Simulation summary

Sn₃SeS₅ [R3, no. 146], ε_[112̄0] = -2.25%, uniaxial
functional: HSE06+D3(BJ)
theoretical bandgap: 1.85 eV

Mg₂Hg₂SSe₃ [P3m1, no. 156]
functional: SCAN
average volume per atom: 26.7 Å3/atom

cubic Laves phase NdPt₂
functional: MS-B86bl
formation energy: -1.03 eV per atom
experimental value: formation enthalpy = -293.8 kJ/mol (powder, direct synthesis calorimetry)

AgInGa₄Te₃SSe₄ [Cm, no. 8]
functional: evGW0@r2SCAN
theoretical bandgap: 1.52 eV